Calculated properties

According to PET-MAD-S 1.6 (machine-learned potential), Zn₂Cd₃SeS₄ in Cm has an average volume per atom of 23.5 Å^3/atom.
According to hybrid DFT (HSE06), CaZn₂Ag₂ in I4/mmm has a DOS near EF (about ±0.2 eV) of 0.363 states/eV per atom.
According to LAK, Ba₂ScTaO₆ in P4/mmm has an average volume per atom of 14.4 Å^3/atom.
According to DFT (r2SCAN), Al3NPAs in P3m1 (-0.5% biaxial strain in the (11-20) plane) has a strain component in the direction normal to (112̄0) of 0.476 %.
At the GW (G₀W₀@PBEsol) level, Pb₂SSe in P4̄m2 shows a theoretical electronic band gap of 1.08 eV. Experimentally, PbS0.5Se0.5 (alloy, Fm-3m) has a band gap of 0.33 eV (300 K).
According to DFT (r2SCAN), CsAuS in Cmcm has a lattice constant a of 7.041 angstrom, a cell length b of 8.511 angstrom, a cell length c of 6.803 angstrom, a mass per unit volume of 5.897 g/cm3 and an average nearest-neighbour interatomic distance of 2.733 angstrom.
At the hybrid DFT (HSE06) level, BSi₂As in I4̄2d (at 4.5 GPa) shows a theoretical min. direct gap of 0.548 eV.
According to DFT-PBEsol, TiWPtAl₃ in Amm2 (-3% uniaxial strain along [010], other dimensions held) has a DOS near EF (about ±0.2 eV) of 0.284 states/eV per atom, a strain energy Es of 10.83 meV/atom and an axial stress under uniaxial loading (tensile positive) of -8.089 GPa.
According to r2SCAN+D3(BJ)-ATM, Be₂CdZnTe₄ in P3m1 has a formation energy of -0.42 eV per atom.
According to DFT (r2SCAN), HfAu2CuZn2 in C2/m has a lattice constant a of 7.576 angstrom, a cell length b of 4.389 angstrom, a cell length c of 5.836 angstrom, a mass per unit volume of 13.12 g/cm3, an average nearest-neighbour interatomic distance of 2.650 angstrom and an average distance d_avg from Hf to the 14 nearest atoms of 2.981 angstrom.
According to DFT-PBEsol, InPS₂Se₂ in C2 has a lowest zone-center optical phonon frequency (negative if imaginary) of 49.63 cm^-1, a mean clamped-ion dielectric constant of 6.973 and a directionally averaged long-wavelength refractive index of 2.641.
At the PET-OMat-S (machine-learned potential) level, Ba₂TlTaO₆ in Fm3̄m (-0.8% uniaxial strain along [001]) (remark: without LO-TO splitting) shows a maximum zone-center phonon frequency (no LO-TO splitting) of 771 cm^-1.
At the BEEF-vdW level, LuBiO₄ in C2/c shows an average volume per atom of 13.4 Å^3/atom.
At the hybrid DFT (HSE06) level, MgZn₄S₄Se in R3m shows a theoretical min. direct gap of 2.802 eV.
At the DFT-PBEsol level, NaAg4Br5 in I4/mmm (+0.8% biaxial strain in the (001) plane) shows an average volume per atom of 23.5 Å^3/atom.
At the DFT (r2SCAN) level, K₂CaGe₂S₄ in C2/m shows a me* of 0.39 m_e.